rhombohedral Li<sub>2</sub>GeTeO<sub>6</sub> [R3], -1.5% biaxial strain in the (11-20) plane / PBE+D3(BJ) (remark: doubtful) / harmonic mean of the directional hole effective masses 1.948 m_0
rhombohedral Cd<sub>5</sub>Hg<sub>3</sub>S<sub>7</sub>Se [R3m] / PET-OMat-S (machine-learned potential) / lowest q = 0 optical phonon frequency ν<sub>opt</sub> (minus sign if imaginary) 16.61 cm-1
tetragonal ThMn<sub>2</sub>Si<sub>2</sub> [I4/mmm] / GGA-PBEsol (remark: not the ground state; without LO-TO splitting) / highest-frequency Γ mode without LO–TO splitting 388 cm-1
rhombohedral CuAlTi<sub>2</sub>O<sub>6</sub> [R3], -2% uniaxial strain along [1-100] / HSE / computed E<sub>g</sub> (direct) 2.183 eV
NaCl-type LaAs, -3.6% biaxial strain in the (001) plane, other dimensions held / CHGNet 0.3.0 (machine-learned potential) / lowest q = 0 optical phonon frequency ν<sub>opt</sub> (minus sign if imaginary) 74.45 cm-1
trigonal Ge<sub>2</sub>Ga<sub>2</sub>Te<sub>5</sub> [P-3m1] / r2SCAN+SOC (remark: doubtful: it includes the strain energy of another functional's geometry) / E<sub>form</sub> -0.1 eV atom⁻¹
orthorhombic HfSnO<sub>4</sub> [Cmmm], +3% uniaxial strain along [100], other dimensions held / GW (G0W0 from PBE) / computed VBM–CBM gap 3.3 eV
RbMnSb [P4/nmm], +1.5% biaxial strain in the (001) plane / GGA-PBEsol / lattice constant a 4.634 Å / unit-cell edge length c 8.424 Å / calculated density 4.813 g/cm3 / mean NN distance 3.019 Å / shortest Sb–X distance (X in the first shell) 2.735 Å / longest Sb–neighbour distance in the first coordination sphere 2.735 Å; vs observed: unstrained RbMnSb (P4/nmm): a = 4.717 Å (powder, 9.9 K, neutron diffraction)
rhombohedral MgFeO<sub>3</sub> [R-3] / GGA-PBE / net magnetization 0.4 μB/atom
orthorhombic tridymite (SiO2) [C2221], +1.6% uniaxial strain along [100] / HSE / computed E<sub>g</sub> (direct) 7.296 eV; vs observed: unstrained SiO2 (P42/mnm): optical gap = 8.75 eV (single crystal, 290 K, optical absorption threshold)
graphite (C) [P6<sub>3</sub>/mmc], +1% biaxial strain in the (0001) plane / rVV10 / lattice constant a 2.495 Å / calculated density 2.193 g/cm3 / mean NN distance 1.441 Å / shortest C–X distance (X in the first shell) 1.441 Å / longest C–neighbour distance in the first coordination sphere 1.441 Å / strain perpendicular to the (0001) plane 0.239 %; vs observed: unstrained C (graphite, P63/mmc): density = 2.3 g/cm³ (HOPG); unstrained C (graphite, hP4, P63/mmc): a = 2.461, c = 6.709 Å (298 K)
tetragonal Mg<sub>2</sub>TeS [P-4m2] / GGA-PBE / calculated density 3.061 g/cm3 / mean NN distance 2.582 Å / lattice constant a 4.323 Å / unit-cell edge length c 6.047 Å / avg. NN distance at the Mg site (4 neighbors) 2.643 Å